DFT results

Within DFT-PBEsol, TaAl2 in P6_222, hexagonal (at 8 GPa) is found to have a length of lattice vector a of 4.875 Å, a lattice parameter c of 6.829 Å, a crystallographic density Dx of 8.326 g cm⁻³, an average nearest-neighbor distance of 2.667 Å, a d_min(Ta–first shell) of 2.667 Å and a longest Ta–X distance (X = first-shell neighbor) of 2.833 Å.

Within PBE+D3(BJ), MoSeTe in P-6m2, hexagonal (+1.5% axial strain in the [1-100] direction) is found to have a calculated Eg of 0.45 eV.

hexagonal CsMgCl3 in P63/mmc was studied in PBE0@PBE, where its calculated Eg equals 7.21 eV. In the lab, CsMgCl3 (P63/mmc) shows a band gap of 8.5 eV.

Ti3SeS2 in P-6m2, hexagonal was studied in GFN1-xTB (tight binding), where its average volume per atom equals 16.5 Å³ per atom.

InPO4 in P3121 (+4.5% shear strain between [1-100] and [11-20]) was studied in DFT-PBEsol, where its elastic strain energy equals 0.648 meV/atom and its shear stress τ equals 0.337 GPa.

Within GFN1-xTB (tight binding), W2Mo2S3Se5 in P3m1, trigonal (-0.8% isotropic strain within the (0001) plane) is found to have an elastic strain energy of 1.422 meV/atom and a mean in-plane stress σ∥ (positive = tensile) of -1.562 GPa.

Within rSCAN, Nb3TiSe8 in C2/m, monoclinic (remark: doubtful: it includes the strain energy of another functional's geometry) is found to have a formation energy of -0.89 eV atom⁻¹.

Within DFT-PBEsol, ScIn2GaO6 in R3, rhombohedral (+2% uniaxial deformation along [1-100], cell otherwise fixed) is found to have an elastic strain energy of 4.077 meV/atom and a uniaxial stress (tension positive) of 6.007 GPa.

Within PBE+D3(BJ), ordered GaSe0.75S0.25 in P3m1, trigonal (-1% isotropic strain within the (0001) plane) is found to have an out-of-plane strain normal to (0001) of 0.619 %.

Pb2ZrHfO6 in P4/mmm, tetragonal (at the lattice parameters of Pb2ZrTiO6) was studied in DFT-PBE, where its calculated lowest direct bandgap equals 2.381 eV.

Within MACE-MPA-0 (machine-learned potential), Lu3LaB in Pm-3m, cubic is found to have a G_Hill of 32.97 GPa, a Young's modulus (Voigt–Reuss–Hill average) of 77.79 GPa, a C11 of 91.87 GPa, a C12 of 14.84 GPa, a C44 of 29.71 GPa and a Hill-averaged Poisson ratio of 0.180.

Ga3Al3AsP5 in P1 was studied in DFT (LDA) (remark: doubtful), where its me* equals 0.18 m_e.